PdPtCu2O4 in P2/m (-3% uniaxial strain along [001]) was studied in PBEsol, where its volume per atom equals 10.9 Å³/atom. Within PBEsol, the U-Au compound UAu2 in P6/mmm (remark: not the ground state) is found to have a volume per atom of 19.4 Å³/atom. In experiments on UAu2 (P6/mmm), the volume is 20.31 Å³/atom (diffraction). Within LDA, Bi2SiN2O2 in P-3m1 is found to have a volume per atom of 16.2 Å³/atom. Within r2SCAN, Zn5S2SeTe2 in Cm is found to have a volume per atom of 23.5 Å³/atom. the molybdenum nickel silicide MoNi2Si2 in I4/mmm was studied in WC, where its volume per atom equals 12.4 Å³/atom. Within HSE06+D3, C12H12N2Se2 in P-1 (at p = 3 GPa) is found to have a volume per atom of 9.2 Å³/atom. CdWF6 in R-3 was studied in PBEsol, where its volume per atom equals 22.8 Å³/atom. the yttrium nickel palladium arsenide Y2NiPdAs2 in Pmc21 (ε_[010] = +0.8%, uniaxial) was studied in PBEsol, where its volume per atom equals 18.6 Å³/atom. RhCo3Ni2Cu6 in I4/mmm was studied in HSE06 (remark: doubtful), where its volume per atom equals 12.3 Å³/atom. 1T-PtSe2 in P-3m1 was studied in r2SCAN+rVV10, where its volume per atom equals 21.3 Å³/atom. As measured, PtSe2 (P-3m1) has a volume of 20.18 Å³/atom (diffraction). Within PBEsol, the Au-Li compound Au5Li in P-62m is found to have a volume per atom of 16.4 Å³/atom. Within WC, YCo in Cmcm is found to have a volume per atom of 19.2 Å³/atom.